First-principles data

With DFT-PBEsol, we obtain for β-germanium(IV) nitride [P6$_3$/m, no. 176] (+2.25% uniaxial strain parallel to [1-100]) (remark: doubtful) a directional harmonic mean hole mass ⟨1/m$_h$*⟩⁻¹ of 4.760 m_e.
With WC, we obtain for an ultrathin sheet of HfZrTiSe$_6$ (in-plane ε$_{xx}$ = ε$_{yy}$ = +0.75%) an E$_{strain}$ of 0.607 meV atom⁻¹ and an average in-plane stress σ$_{2D}$ (+ tensile, − compressive) of 0.606 N/m.
With rVV10, we obtain for ReSTe [R3m] a volume per atom of 21.8 A^3/atom. In the lab, ReSTe (F-43m) shows a volume of 21.19 Å³/atom (diffraction).
With DFT-PBEsol, we obtain for FeNiB2 [I-4m2] a volume per atom of 7.8 A^3/atom.